{"compound": "Ti3Sn", "space_group": "Pm-3m", "system": "-0.5% uniaxial strain along [111]", "method": "HSE06", "volume [Å³/atom]": 17.8}
{"compound": "Hf2PdNi3Al2", "space_group": "P-4m2", "method": "r2SCAN+rVV10", "volume [Å³/atom]": 14.3}
{"compound": "Sn2TiO4", "space_group": "P-3m1", "experiment": "Sn2TiO4 (P42/mbc): optical gap 1.5 eV (roughly, the onset of the photovoltage, at an unstated temperature, by surface photovoltage spectroscopy, on a powder)", "method": "r2SCAN+rVV10", "theoretical smallest direct gap [eV]": 2.243}
{"compound": "RbScS2", "space_group": "P63/mmc", "method": "r2SCANh", "theoretical smallest direct gap [eV]": 3.654}
{"compound": "CuAl2-type FeGe2", "method": "PBEsol+DMFT", "largest lasting moment of a d shell in the paramagnet [μB]": 0.917, "largest instantaneous moment of a d shell [μB]": 1.895, "mass enhancement of the quasiparticles": 2.584}
{"compound": "ScAgSSe", "space_group": "Cm", "method": "PBEsol", "remark": "doubtful", "static permittivity": 23.6}
{"compound": "Nb3V2Cr", "space_group": "Cmmm", "system": "+3.6% biaxial strain in the (001) plane", "method": "HSE06", "remark": "without LO-TO splitting", "top optical phonon [cm-1]": 268}
{"compound": "Mg2ZnCdTe4", "space_group": "Pm", "system": "-1.2% biaxial strain in the (001) plane", "method": "r²SCAN", "lowest optical phonon at the zone centre (negative if imaginary) [cm⁻¹]": 32.23, "mean electronic relative permittivity": 6.103, "long-wavelength refractive index (mean over directions)": 2.470}
{"compound": "Sc5AgSe8", "space_group": "F-43m", "method": "r²SCAN", "energy of formation [eV/atom]": -1.74}
{"compound": "Ta5W", "space_group": "P4/mmm", "method": "HSE06", "lowest optical phonon at the zone centre (negative if imaginary) [cm⁻¹]": 33.11}
{"compound": "ordered GaP0.25Sb0.75", "space_group": "P3m1", "method": "r²SCAN", "density [g/cm³]": 5.264, "mean distance to the nearest neighbour [Å]": 2.541, "lattice constant a [Å]": 4.208, "lattice constant c [Å]": 13.89, "mean distance from the Ga site to its 4 nearest neighbours [Å]": 2.588}
{"compound": "Na2YBiO4", "space_group": "P2/m", "method": "r²SCAN", "lattice constant a [Å]": 5.896, "lattice constant b [Å]": 3.449, "lattice constant c [Å]": 6.014, "density [g/cm³]": 5.884, "mean distance to the nearest neighbour [Å]": 2.365, "β of the conventional cell [°]": 109.7}
{"compound": "InGaAlAs3", "space_group": "P63mc", "method": "r2SCAN+D4", "remark": "doubtful: it includes the strain energy of another functional's geometry", "energy of formation [eV/atom]": -0.44}
{"compound": "ordered In0.75Al0.25N", "space_group": "P-43m", "system": "+1% biaxial strain in the (001) plane", "method": "r2SCAN+rVV10", "energy relative to the unstrained cell [meV/atom]": 1.403, "mean in-plane stress, positive in tension [GPa]": 1.627}
{"compound": "Ba4Hf3SnO12", "space_group": "P4/mmm", "method": "HSE06", "theoretical smallest direct gap [eV]": 4.632}
{"compound": "Ge4SSeTe2", "space_group": "R3m", "system": "at 3 GPa", "method": "r²SCAN", "change in volume [%]": -7.589}